GGA-PBEsol predicts that SnAgY2 (space group Fm-3m, no. 225) has a lowest zone-center optical phonon frequency (negative if imaginary) of 72.76 cm-1, a λe-ph of 0.426 and a 300 K electron mean free path of 3.593 nm.

r2SCAN meta-GGA predicts that K2RbTeF (space group P4/mmm, no. 123) has a hole effective mass (harmonic mean over directions) of 0.716 mₑ.

r²SCAN+SOC predicts that stannite HgCu2GeS4 has an atomic volume of 20 Å³ per atom. When HgCu2GeS4 (I-42m) is measured, the volume is 19.84 Å³/atom (diffraction).

r2SCAN meta-GGA gives Pb7S5Se2 (space group R3m, no. 160) a hole effective mass (harmonic mean over directions) of 0.862 mₑ.

EV93 predicts that GaAlP2O8 (space group Cm, no. 8) has an orientationally averaged electronic relative permittivity εr,∞ of 2.909 and a directionally averaged long-wavelength refractive index of 1.706.

PET-MAD-S 1.6 (machine-learned potential) predicts that CaAgZn2 (space group R3m) has a c44 of 16.80 GPa, a νH of 0.283, a longitudinal sound velocity vl (polycrystalline) of 3.571 km s⁻¹, a S-wave velocity of the polycrystalline material of 1.964 km s⁻¹ and an elastic-constant Debye temperature TD of 235.8 K.

r2SCAN meta-GGA predicts that HfSi2GeO8 (space group Cmmm, no. 65) has a S-wave velocity of the polycrystalline material of 4.941 km s⁻¹ and an elastic-constant Debye temperature TD of 776.7 K.

PBEsol+DMFT gives WVS3Se (space group P3m1, no. 156) (fixed TaWS3Se cell) a maximum dynamically screened moment of a d shell in the paramagnetic state of 0.570 μ_B, a highest instantaneous on-site magnetic moment of the d electrons of 1.853 μ_B and a QP mass enhancement of 1.553.

HSE06 hybrid DFT gives Ba4TeSI2 (space group P2/m, no. 10) a formation energy from the elements of -1.9 eV atom⁻¹.

GGA-PBEsol gives Zn3Ag2Ni (space group P4/mmm, no. 123) an atomic volume of 14 Å³ per atom.

r²SCAN-L gives Cu2NiW (space group P4mm, no. 99) an electronic DOS in a window of about ±0.2 eV centered on the Fermi energy of 0.638 states/eV per atom and a ⟨vF⟩ of 4.033 10⁵ m/s.

HSE06 hybrid DFT predicts that Pb2PtCaO6 (space group Cmmm, no. 65) (P = 7.5 GPa) (remark: without LO-TO splitting) has a highest-frequency Γ mode without LO–TO splitting of 702 cm-1.

r²SCAN+D3(BJ) predicts that Au2BrI (space group P-42_1m, no. 113) (uniaxial [110] strain of -0.5%) has an average Poisson strain of 0.172 %.

r2SCAN meta-GGA predicts that Al2Ag2Se3Te (space group C2, no. 5) has a crystal density of 5.050 g/cm3, an average nearest-neighbor distance of 2.494 angstrom, a lattice constant a of 12.64 angstrom, a lattice constant b of 6.042 angstrom, a lattice parameter c of 6.164 angstrom and a ∠(a, c) of the conventional cell of 117.7 degrees.

GGA-PBEsol gives ZrNbCN (space group R3m, no. 160) (fixed VZrCN cell) (remark: without LO-TO splitting) a highest-frequency Γ mode without LO–TO splitting of 712 cm-1.

HSE06 hybrid DFT gives Sn3CoHf2 (space group Cmmm, no. 65) a lowest zone-center optical phonon frequency (negative if imaginary) of -83.62 cm-1.